Simulation summary

At the r2SCAN+rVV10 level, AuW2S4Br (Pmc21) shows a volume of 21.2 Å³ per atom.

According to DFT (r2SCAN), CsSiCl3 (R3m) has a volume of 33.0 Å³ per atom.

At the r2SCAN+rVV10 level, platinum indium iodide (PtInI7) (P-1, no. 2) shows a volume of 39.2 Å³ per atom.

At the r2SCAN+U level, beryllium manganese oxide (BeMn2O4) (P21/c, no. 14) shows a volume of 9.5 Å³ per atom.

According to DFT (r2SCAN), CuNa2SbS4 (I-42m, no. 121) has a volume of 24.4 Å³ per atom.

At the DFT (PBE) level, barium nickel antimonide (Ba2Ni3Sb4) (C2/c, no. 15) shows a volume of 25.4 Å³ per atom.

At the DFT (r2SCAN) level, titanium vanadium oxide (TiVO4) (Pmn21, no. 31) shows a volume of 10.1 Å³ per atom.

According to DFT (r2SCAN), Mn2C (I41/amd) has a volume of 11.6 Å³ per atom.

At the r2SCAN+U level, rubidium iron oxide (RbFeO2) (Pna21, no. 33) shows a volume of 17.1 Å³ per atom. In experiments on RbFeO2 (Pbca), the volume is 16.86 Å³/atom (298 K, diffraction).

According to DFT (PBE), gadolinium osmium silicide (GdOs2Si2) (I4/mmm, no. 139) has a volume of 17.1 Å³ per atom.

According to r2SCAN+U, Ba2YUO6 (Fm-3m) has a volume of 16.7 Å³ per atom.

At the r2SCAN+rVV10 level, PbMn2O3(CO3) (R-3) shows a volume of 13.5 Å³ per atom.